Mg4CoSTe4 in I-4, tetragonal by B3PW91 → calculated band gap 2.7 eV
NbZr2N in Immm, orthorhombic by DFT-r2SCAN → calculated band gap 0.0 eV
LiCa2RuO6 in I4/m, tetragonal, +1.6% [110] uniaxial strain by PBEsol+DMFT → calculated band gap 0.0 eV
La2BiAs in P4/mmm, tetragonal, pressure: 2 GPa by DFT-r2SCAN → calculated band gap 0.0 eV
Na3Ba3As2Bi in P-62m, hexagonal, pressure: 1.5 GPa by evGW0@r²SCAN → calculated band gap 1.6 eV
C6Br4O6Ru2 in C2/m, monoclinic, pressure: 8 GPa by r²SCAN+D3(BJ)-ATM → calculated band gap 2.5 eV
Cs2UO2Cl4 in C2/m, +4.5% biaxial strain in the (010) plane, other dimensions held by M05 → calculated band gap 5.1 eV
RbScTe2 in R-3m, rhombohedral by DFT-HSE06 → calculated band gap 1.6 eV
Ce2N2Cl5 in Cmmm, orthorhombic by DFT-HSE06 → calculated band gap 0.0 eV
C7H11NO5 in P-1, triclinic, +2% [010] uniaxial strain by HSE06+D3(BJ) → calculated band gap 3.9 eV
Ca5Au4Mg in P4/mmm, tetragonal by DFT-HSE06 → calculated band gap 0.0 eV
ordered Sc0.375Ga0.125Al0.5N in Cm, monoclinic, ε_biax = -2% in the (010) plane by GW (G0W0 from r²SCAN) → calculated band gap 4.5 eV
PbSnSeTe in Pmm2, orthorhombic, (001)-plane biaxial strain: +2.4%, cell clamped out of plane by DFT-r2SCAN → calculated band gap 0.2 eV
Nb2AsP in Cm by LAK → calculated band gap 0.0 eV
manganese tetraboride in Immm, orthorhombic, magnetic configuration: parallel by HSE12s → calculated band gap 0.0 eV
monoclinic Cu2SiS3, pressure: 10 GPa by r²SCAN0 → calculated band gap 3.5 eV; vs measured: Cu2SiS3 (Cc) at ambient pressure: band gap = 2.56 eV (powder)
C4H8N2O2Se in P-1, triclinic, ε_biax = +1% in the (010) plane by DD-r²SCANH → calculated band gap 4.9 eV
CoCu2Al4 in R-3m, rhombohedral by DFT-PBEsol → calculated band gap 0.0 eV
ordered Mg0.25Hg0.75S in R3m, rhombohedral by DFT-HSE06 → calculated band gap 1.0 eV
La2Ni3MnPb4 in P-4m2, tetragonal by DFT-HSE06 (remark: not the ground state) → calculated band gap 0.0 eV
Mg4Rh2NiAu in R-3m, rhombohedral by mBEEF → calculated band gap 0.0 eV
ordered In0.4Al0.6N in C2/m, monoclinic by DFT-HSE06 → calculated band gap 3.3 eV
Pb2Li2STeF2 in P4mm, tetragonal by B3LYP → calculated band gap 2.0 eV
BaSrCaFeS6 in P4_2/mmc, tetragonal by DFT-HSE06 → calculated band gap 0.0 eV
Rb4AuI2Cl in P-1 by DFT-HSE06 → calculated band gap 3.7 eV
Sb2AsS2 in C2/m, +1.5% biaxial strain in the (100) plane by HSE06+D3 → calculated band gap 0.8 eV
C6Cl2N2S4 in P2_1/c, monoclinic, pressure: 2 GPa by HSE06+D3(BJ) → calculated band gap 1.1 eV
Ga2SiSe in Fdd2, orthorhombic by MS2 → calculated band gap 1.4 eV
C4H6AuF6N2P in Pa-3, +1% uniaxial strain along [110] by HISS+SOC (remark: doubtful: the cells may differ in a second way, such as a distortion that only some of them made, so their differences needn't come from the stated change) → calculated band gap 6.0 eV
ordered Ge0.25Si0.75 in Pmmn, orthorhombic by HSE03 → calculated band gap 1.0 eV
Cu2SbSn in Cmmm, orthorhombic by LDA (VWN) → calculated band gap 0.0 eV
BaRu2Ge2 in Fddd, orthorhombic, pressure: 6 GPa by BEEF-vdW → calculated band gap 0.0 eV